First-principles data

NaZnF3 in Pnma / LDA / formation energy: -2.78 eV per atom; vs measured: formation enthalpy -1341 kJ/mol (powder, 298 K, quantitative DTA of the reaction NaF + ZnF2)
trigonal TaGaC2 in No. 156 / GGA-PBE / mass per unit volume: 8.246 g cm⁻³ / mean nearest-neighbour distance: 2.035 Å / lattice parameter a: 3.411 Å / unit cell dimension c: 16.47 Å / mean Ta-site bond distance (CN = 4): 2.069 Å
SrCaTa2O6 in P4/mmm / SevenNet-l3i5 (machine-learned potential) (remark: without LO-TO splitting) / highest Γ-point phonon frequency: 720 cm^-1
rhombohedral HgB2TiO6 in No. 148, +1.5% equibiaxial strain in (0001) / PBEsol+U / theoretical Eg^dir: 2.494 eV